Formula & Symmetry & System & Functional & Remark & top zone-centre optical mode [cm-1] & experiment \\
\hline
CuO & F-43m & -2.4% uniaxial strain along [110] & HISS & doubtful: the cells may differ in a second way, such as a distortion that only some of them made, so their differences needn't come from the stated change; without LO-TO splitting & 468 & unstrained CuO (monoclinic tenorite, C2/c): highest zone-centre phonon = 633.5 cm⁻¹ (powder, in situ Raman) \\